Calculated properties

DFT (PBEsol) run on monoclinic FrRbK₂Br₃Cl (Pm, no. 6) finished: average volume per atom = 38.5 A^3/atom
r2SCAN meta-GGA run on tetragonal NbV₃Ir₄ (I4/mmm, no. 139) finished: average volume per atom = 14.3 A^3/atom
DFT (PBEsol) run on rhombohedral CaPd₃Au₂ (R3̄m, no. 166) finished: average volume per atom = 16.8 A^3/atom
DFT (PBEsol) run on tetragonal MnAg₃S₄ (I4̄2m, no. 121) finished: average volume per atom = 20.6 A^3/atom
SCAN+rVV10 run on tetragonal CaMgMo₂O₈ (P422, no. 89) finished: average volume per atom = 11.6 A^3/atom
r2SCAN+SOC run on TaNbAs2Se2 (C2/c) finished: average volume per atom = 19.0 A^3/atom
r2SCAN+SOC run on rhombohedral SrZn₃ (R3̄m, no. 166) finished: average volume per atom = 22.5 A^3/atom
DFT (PBEsol) run on monoclinic InAlSe₂ (C2/m, no. 12) finished: average volume per atom = 28.3 A^3/atom
r2SCAN+rVV10 run on orthorhombic LaCoIr (Imma, no. 74) finished: average volume per atom = 17.2 A^3/atom
SevenNet-l3i5 (machine-learned potential) run on trigonal Mg₆IrPd₂ (P3̄m1, no. 164) finished: average volume per atom = 17.5 A^3/atom
PET-OMat-S (machine-learned potential) run on CdZn2HgSe4 (I-4) finished: average volume per atom = 26.8 A^3/atom
HSE06 hybrid DFT run on monoclinic AlNbO₄ finished: average volume per atom = 11.7 A^3/atom
MACE-MPA-0 (machine-learned potential) run on orthorhombic Ni₅In₃ (Cmmm, no. 65) finished: average volume per atom = 14.4 A^3/atom
PET-OMat-S (machine-learned potential) run on Mg8Bi (I4/mmm) finished: average volume per atom = 23.8 A^3/atom
DFT (PBEsol) run on HfRh3In2 (Cmmm) finished: average volume per atom = 16.4 A^3/atom
r2SCAN meta-GGA run on CaYAsS (R3m) finished: average volume per atom = 24.3 A^3/atom
rVV10 run on monoclinic Pt₃TeS₅ (Cm, no. 8) finished: average volume per atom = 20.7 A^3/atom
HSE12 run on orthorhombic Ti₂CoPd (Cmmm, no. 65) finished: average volume per atom = 13.9 A^3/atom
HSE06 hybrid DFT run on monoclinic ScCuSeS (Cm, no. 8) finished: average volume per atom = 19.7 A^3/atom
PET-OMat-S (machine-learned potential) run on tetragonal Zr₄CN (I4₁md, no. 109) finished: average volume per atom = 16.7 A^3/atom
PET-OMAD-S (machine-learned potential) run on ZnSe (Pmmn) finished: average volume per atom = 24.4 A^3/atom; vs measured: ZnSe (F-43m): volume = 22.76 Å³/atom (diffraction)
Stillinger-Weber (force field) run on monoclinic Hg₅SeTe₄ (Cm, no. 8) finished: average volume per atom = 32.5 A^3/atom
r2SCAN+SOC run on tetragonal PtCu₃ (I4/mmm, no. 139) finished: average volume per atom = 12.5 A^3/atom
PET-OMat-S (machine-learned potential) run on Ga3Al2P4As (Cm) finished: average volume per atom = 21.4 A^3/atom
r2SCAN+D3(BJ)-ATM run on MgZn2V2O8 (C2/m) finished: average volume per atom = 10.9 A^3/atom
MACE-MPA-0 (machine-learned potential) run on monoclinic TaAu₅ (C2/m, no. 12) finished: average volume per atom = 18.0 A^3/atom
r2SCAN meta-GGA run on monoclinic Ca₃Ag₂Ge₄ (C2/m, no. 12) finished: average volume per atom = 22.2 A^3/atom
r2SCAN+D3(BJ) run on tetragonal Ti₈Ta (I4/mmm, no. 139) finished: average volume per atom = 17.1 A^3/atom
HSE06 hybrid DFT run on orthorhombic Zn₂CdO₃ (Cmc2₁, no. 36) finished: average volume per atom = 13.2 A^3/atom
MACE-MPA-0 (machine-learned potential) run on tetragonal YTiIr₂Al (I4̄m2, no. 119) finished: average volume per atom = 18.6 A^3/atom
r2SCAN meta-GGA run on monoclinic Ca₄H₃F₅ (Pm, no. 6) finished: average volume per atom = 12.1 A^3/atom
r2SCAN meta-GGA run on orthorhombic CsRbMgMnF₆ (Pmmm, no. 47) finished: average volume per atom = 14.8 A^3/atom